Compound, Space group, System, Theory, Result, observed
NaLaHfTiO6, F-43m, -, GGA-PBEsol, average volume per atom 12 Å³/atom, -
Pb2BiNbO6, P4/mmm, P = 4 GPa, DFT-LDA, average DOS within approximately ±0.2 eV of the Fermi level 0.229 states/eV per atom, -
GaAlO3, R3c, uniaxial strain ε = +2.4% along [0001], GGA-PBEsol, calculated minimum vertical band gap 3.792 eV, "GaAlO3 (alloy, R-3c): band gap = 6.45 eV (film, XPS energy-loss onset)"
SrHfS3, P3m1, -, WC, electron effective mass m* 0.78 m₀, -
Cd4SeTe3, Cm, -, GGA-PBEsol, average volume per atom 33 Å³/atom, -
BaMoS4, I41/a, -, r2SCAN meta-GGA, average volume per atom 29 Å³/atom, -
Li8SiO6, P63cm, -, DFT-LDA, lattice parameter along the a axis 5.303 angstrom; length of lattice vector c 10.41 angstrom; calculated density 2.352 g/cm^3; average nearest-neighbor distance ⟨d_NN⟩ 1.810 angstrom, "a = 5.424, c = 10.626 Å (diffraction)"
Mn3Fe9Co4, Pmmm, -, SevenNet-l3i5 (machine-learned potential), B_0 174 GPa, -
CdI2, -, sheet, HSE06@PBE, calculated minimum vertical band gap 3.608 eV, -
NbNiSi2, I-4m2, -, GGA-PBE, calculated band-gap energy 0.0 eV, -
α-Ga, -, +2.4% (100) biaxial strain, PBE+rVV10L, average volume per atom 20 Å³/atom, unstrained Ga (Cmce): volume = 19.59 Å³/atom (diffraction)
VCoSi4, R-3m, -, GGA-PBEsol, average DOS within approximately ±0.2 eV of the Fermi level 0.451 states/eV per atom, -
ordered In0.5Ga0.5P, P3m1, -, GGA-PBEsol, "elastic stiffness c33 159.0 GPa; elastic stiffness c44 32.38 GPa; Hill-averaged Poisson ratio 0.273; hardness (Vickers, empirical estimate) 5.923 GPa; polycrystalline longitudinal elastic wave velocity v_l 5.275 km/s; v_t (polycrystal) 2.950 km/s", -
BeZn3S4, P3m1, -, PET-OMat-S (machine-learned potential), average volume per atom 19 Å³/atom, -
InGa2AlO6, R3, -, SevenNet-0 (machine-learned potential), frequency of the lowest Γ-point optical mode (negative values denote imaginary frequencies) 134.9 cm⁻¹, -
ordered In0.25Al0.75N, P3m1, P = 15 GPa, GGA-PBEsol, harmonic mean of the directional hole effective masses 0.758 m₀, -